## Sr₂ZrRuO₆ [No. 87], biaxially strained by -3% in the (001) plane
r2SCAN results
lattice parameter along the a axis: 5.497 Å
lattice parameter c: 8.291 Å
volumetric mass density: 6.145 g/cc
avg. NN distance rNN: 2.096 Å
shortest Zr–neighbor distance in the first coordination shell: 2.031 Å
distance from Zr to its farthest first-shell neighbor: 2.115 Å

## Ta₄Co₇Cu [No. 12]
PBEsol results
lattice parameter along the a axis: 8.105 Å
b: 4.731 Å
lattice parameter c: 8.184 Å
volumetric mass density: 13.49 g/cc
avg. NN distance rNN: 2.467 Å
conventional unit-cell parameter β: 109.7 deg

## K₆PbNiO₅ [No. 2]
PBE+U results
lattice parameter along the a axis: 6.399 Å
b: 7.646 Å
lattice parameter c: 12.55 Å

## YFe₃NiC [No. 191]
PBE results
lattice parameter along the a axis: 5.034 Å
lattice parameter c: 6.768 Å

## ZrTiO₄ (zirconium titanate) [No. 18], biaxially strained by -1.5% in the (010) plane
PBE results
lattice parameter along the a axis: 4.694 Å
b: 5.201 Å
lattice parameter c: 5.618 Å
volumetric mass density: 4.917 g/cc
avg. NN distance rNN: 1.961 Å
shortest Zr–neighbor distance in the first coordination shell: 2.028 Å
experiment: unstrained ZrTiO4 (orthorhombic, Pbcn): density 5.06 g/cm³

## PtPdSi2 [P21/m], +2.4% uniaxial strain along [001]
PBEsol results
lattice parameter along the a axis: 5.527 Å
b: 3.511 Å
lattice parameter c: 6.110 Å
volumetric mass density: 10.02 g/cc
avg. NN distance rNN: 2.428 Å
shortest Pt–neighbor distance in the first coordination shell: 2.435 Å

## gamma-TaNO
PBEsol results
lattice parameter along the a axis: 13.05 Å
b: 3.866 Å
lattice parameter c: 6.698 Å
volumetric mass density: 8.697 g/cc
avg. NN distance rNN: 1.947 Å
conventional unit-cell parameter β: 107.6 deg
experiment: a = 12.931, b = 3.874, c = 6.698 Å (powder X-ray diffraction, on the paper's own axes)

## HfCo₆Ge₆ [No. 191], biaxially strained by -1.2% in the (0001) plane
PBEsol results
lattice parameter along the a axis: 4.919 Å
lattice parameter c: 7.734 Å
volumetric mass density: 9.916 g/cc
avg. NN distance rNN: 2.427 Å
shortest Hf–neighbor distance in the first coordination shell: 2.627 Å
distance from Hf to its farthest first-shell neighbor: 3.125 Å

## MoSeTe, two-dimensional (2D) nanosheet
PBE results
lattice parameter along the a axis: 3.432 Å
avg. NN distance rNN: 2.611 Å
thickness between the outermost atoms: 3.478 Å

## Ni₈CO [No. 123], NSP calculation
PBEsol results
lattice parameter along the a axis: 3.698 Å
lattice parameter c: 7.371 Å
volumetric mass density: 8.195 g/cc
avg. NN distance rNN: 1.977 Å

## Ni3Cu3Ge2 [R3m], at 3 GPa
r2SCAN results
lattice parameter along the a axis: 4.012 Å
lattice parameter c: 19.75 Å
volumetric mass density: 9.265 g/cc
avg. NN distance rNN: 2.438 Å
average first-shell bond length around the Ge site: 2.563 Å

## MnRuAs [No. 189], at a pressure of 4.5 GPa
PBEsol results
lattice parameter along the a axis: 6.398 Å
lattice parameter c: 3.536 Å
volumetric mass density: 9.178 g/cc
avg. NN distance rNN: 2.472 Å
shortest Ru–neighbor distance in the first coordination shell: 2.411 Å
distance from Ru to its farthest first-shell neighbor: 2.418 Å
experiment: MnRuAs (P-62m) at ambient pressure: a = 6.518, c = 3.619 Å

## AlB₇N₈ [No. 42], at a pressure of 0.5 GPa
r2SCAN+D3(BJ) results
lattice parameter along the a axis: 5.170 Å
b: 12.75 Å
lattice parameter c: 8.954 Å
volumetric mass density: 2.416 g/cc
avg. NN distance rNN: 1.470 Å
shortest Al–neighbor distance in the first coordination shell: 1.650 Å

## Ni2GeSi [Pmc21], -0.5% biaxial strain in the (010) plane
PBE results
lattice parameter along the a axis: 3.393 Å
b: 5.777 Å
lattice parameter c: 5.272 Å
volumetric mass density: 7.010 g/cc
avg. NN distance rNN: 2.315 Å
shortest Si–neighbor distance in the first coordination shell: 2.287 Å

## AgMnBO₃ [No. 15]
PBE+U results
lattice parameter along the a axis: 5.696 Å
b: 9.557 Å
lattice parameter c: 10.77 Å
conventional unit-cell parameter β: 93.40 deg

## Hf9WFe3P [P63/mmc]
PBE results
lattice parameter along the a axis: 8.455 Å
lattice parameter c: 8.355 Å

## SnGe₃ [No. 186]
r2SCAN results
lattice parameter along the a axis: 4.172 Å
lattice parameter c: 13.70 Å
volumetric mass density: 5.415 g/cc
avg. NN distance rNN: 2.505 Å
shortest Ge–neighbor distance in the first coordination shell: 2.449 Å
distance from Ge to its farthest first-shell neighbor: 2.668 Å

## KB₂C₆ [No. 38], +1.5% [010] uniaxial strain
PBE results
lattice parameter along the a axis: 5.469 Å
b: 5.188 Å
lattice parameter c: 9.006 Å
volumetric mass density: 1.726 g/cc
avg. NN distance rNN: 1.643 Å
shortest B–neighbor distance in the first coordination shell: 1.525 Å

## GeF₂ (germanium difluoride) [No. 19], biaxially strained by -1% in the (100) plane
rev-vdW-DF2 results
lattice parameter along the a axis: 4.641 Å
b: 5.141 Å
lattice parameter c: 7.878 Å
volumetric mass density: 3.910 g/cc
avg. NN distance rNN: 1.910 Å
shortest F–neighbor distance in the first coordination shell: 1.904 Å
experiment: GeF2 (P212121): a = 4.682, b = 5.158, c = 8.312 Å (diffraction, on the paper's own axes); unstrained GeF2 (orthorhombic, P212121): density 3.64 g/cm³ (298 K)

## orthorhombic dicalcium silicide
PBEsol results
lattice parameter along the a axis: 7.458 Å
b: 4.787 Å
lattice parameter c: 8.933 Å
volumetric mass density: 2.254 g/cc
avg. NN distance rNN: 2.998 Å
shortest Ca–neighbor distance in the first coordination shell: 2.955 Å
experiment: a = 7.691, b = 4.817, c = 9.048 Å (powder, diffraction, on the paper's own axes), density 2.17 g/cm³ (PbCl2 type)

## ZrMoO₅ [No. 107]
PBEsol results
lattice parameter along the a axis: 5.278 Å
lattice parameter c: 9.708 Å
volumetric mass density: 3.281 g/cc
avg. NN distance rNN: 1.859 Å

## W2S3Se [P3m1]
PBE+D3(BJ) results
lattice parameter along the a axis: 3.183 Å
lattice parameter c: 12.29 Å
volumetric mass density: 8.360 g/cc
avg. NN distance rNN: 2.430 Å

## LaLuAl₂O₆ [No. 121], biaxially strained by +1% in the (001) plane
r2SCAN results
lattice parameter along the a axis: 5.309 Å
lattice parameter c: 7.473 Å
volumetric mass density: 7.313 g/cc
avg. NN distance rNN: 1.993 Å
shortest La–neighbor distance in the first coordination shell: 2.477 Å
distance from La to its farthest first-shell neighbor: 2.870 Å

## AlMoN₂ [No. 164], at a pressure of 1.5 GPa
PBEsol results
lattice parameter along the a axis: 2.818 Å
lattice parameter c: 5.264 Å
volumetric mass density: 6.922 g/cc
avg. NN distance rNN: 2.050 Å
shortest Mo–neighbor distance in the first coordination shell: 2.187 Å
distance from Mo to its farthest first-shell neighbor: 2.187 Å